Computed values

BaMnF4 in Cmc21 / LAK / volume: 16.0 Å3/atom [lab value: volume = 15.93 Å³/atom (255 K, diffraction)]
AgIn₃K₂Se₆ in #15 / r2SCAN+rVV10 / formation enthalpy: -0.91 eV per atom
L21 Co₂FeSi, with r2SCAN cell and atomic positions / RPA / energy of cohesion: 4.57 eV per atom
zinc-blende BSb, with r2SCAN cell and atomic positions / HLE17 / theoretical energy gap: 1.33 eV
Pd3P2S8 in P-3m1 / DFT-PBEsol / volume: 23.3 Å3/atom [lab value: volume = 22.54 Å³/atom (diffraction)]
O'3-NaNiO₂ in #12 / r2SCAN+D3 / m_spin(Ni): 0.83 Bohr magnetons [lab value: ordered moment = 1 μB (monoclinic Jahn-Teller distorted layered structure, powder, for Ni, neutron diffraction)]
ilmenite (FeO₃Ti) / LDA, under hydrostatic pressure / bulk modulus B: 223 GPa [lab value: bulk modulus = 170 GPa (ilmenite, refined with K' = 8)]
beta-GaS in P63/mmc / MS2 / isotropic modulus of rigidity: 12.1 GPa / E (polycrystalline average): 29.2 GPa / isotropic Poisson's ratio: 0.208 / C11: 111 GPa / C12: 27.0 GPa / C13: 2.0 GPa [lab value: C11 = 157 GPa (β, single crystal, Brillouin scattering), C12 = 33 GPa, C13 = 15 GPa (295 K, ultrasound)]
Ge₃V₅ in #140 / DFT-PBE / formation enthalpy: -0.37 eV per atom [lab value: formation enthalpy = -331.8 kJ/mol, or -0.4299 eV/atom (tetragonal, 298 K)]
Ta2AlC MAX phase in P63/mmc / r2SCAN+D4 / C33: 355 GPa / C44: 164 GPa / C66: 113 GPa
Ni in Fm-3m / rVV10 / C33: 277 GPa / C44: 129 GPa / C66: 129 GPa [lab value: C44 = 118 GPa (fcc, single crystal)]
NaO₆ScSe₂ in #62, with r2SCAN cell and atomic positions / CAM-B3LYP / theoretical energy gap: 8.52 eV [lab value: optical gap = 5.5 eV (298 K, UV-vis diffuse reflectance)]
Na₂O₄W in #227 / DFT (r2SCAN) / static εr: 5.5 [lab value: static permittivity = 5.6 (powder, microwave dielectric measurement at 13.1 GHz)]
YCrO4 in I41/amd / DFT (r2SCAN) / energy of cohesion: 6.00 eV per atom
benitoite-type BaO₉Si₃Ti / PBE+D3 / formation enthalpy: -2.98 eV per atom
alpha-CoI2 in P-3m1 / rev-vdW-DF2 / volume: 27.1 Å3/atom
Bi₃CsSe₅ in #62 / revTPSS / volume: 33.2 Å3/atom [lab value: volume = 32.86 Å³/atom (293 K, diffraction)]
K₂O₅Si₂ in #9 / r2SCAN+rVV10 / energy of cohesion: 5.63 eV per atom
columbite CoNb₂O₆ / revPBE / lattice parameter a: 14.319 Å / b: 5.837 Å / unit cell dimension c: 5.090 Å [lab value: a = 14.134, b = 5.702, c = 5.038 Å (orthorhombic columbite, 2.5 K, Pbcn setting, diffraction, on the paper's own axes)]
pyrite-type PtSb₂ in #205 / DFT-PBE / lattice parameter a: 6.553 Å [lab value: a = 6.43 Å (300 K)]
orthorhombic Cs₂O₄S / DFT-PBE / NAC-corrected ω_max at Γ: 1100 cm-1
Pb2O3 in P21/c, on the r2SCAN structure / QSGW with the vertex / theoretical energy gap: 2.53 eV
AsNaS₂ in #14 / BLYP (remark: it relaxed far from the starting structure) / lattice parameter a: 6.156 Å / b: 12.035 Å / unit cell dimension c: 5.805 Å / β: 87.61 deg
wurtzite MgTe in P63mc / rev-vdW-DF2 / volume: 34.0 Å3/atom [lab value: volume = 33.00 Å³/atom (diffraction)]
orthorhombic perovskite O₃ScSm / vdW-DF-cx / formation enthalpy: -3.67 eV per atom
LuSi in #63 / DFT-PBE / lattice parameter a: 4.155 Å / b: 10.286 Å / unit cell dimension c: 3.761 Å [lab value: a = 4.15, c = 3.75 Å (on the paper's own axes)]
alpha-AlHO₂ / RPBE / lattice parameter a: 9.613 Å / b: 2.896 Å / unit cell dimension c: 4.508 Å [lab value: a = 9.425 Å (Pbnm b is Pnma a, on the paper's own axes)]
Li2In2GeS6 in Cc, on the r2SCAN structure / G0W0 from PBE / theoretical Eg^dir: 3.50 eV [lab value: band gap = 3.45 eV (powder)]
carlinite (STl₂) / rev-vdW-DF2 / volume: 30.0 Å3/atom [lab value: volume = 28.91 Å³/atom (diffraction)]
BaGd₂O₅Zn in #62, with r2SCAN cell and atomic positions / hybrid DFT (HSE06) (remark: on the structure from r²SCAN) / ε_inf: 4.10
rock-salt MnO in #225 / rVV10 / formation enthalpy: -1.39 eV per atom [lab value: formation enthalpy = -385.2 kJ/mol (powder, tabulated thermochemical value)]
hexagonal La₂O₃ in #164 / DFT-PBE / formation enthalpy: -3.39 eV per atom [lab value: formation enthalpy = -1793 kJ/mol (trigonal)]